rhombohedral ordered PbSe0.5Te0.5 (R-3m, No. 166), Al_Pb, on 1 of 14 sublattice sites
functional: DFT (PBEsol)
lattice constant a: 4.417 Å
lattice constant c: 21.38 Å
mean distance from the doped site to its 6 nearest neighbours: 2.813 Å
change in volume per atom: -2.325 %

GaAl3N4 (P-42m), under -3% of biaxial strain in the (001) plane
functional: PBE0@PBE
calculated widest gap near the Fermi level: 5.122 eV
calculated gap between filled and empty levels: 5.122 eV
experimental value: Al0.75Ga0.25N (alloy, wurtzite, P63mc): band gap = 5.25 eV (film, 300 K, deep-UV photoluminescence)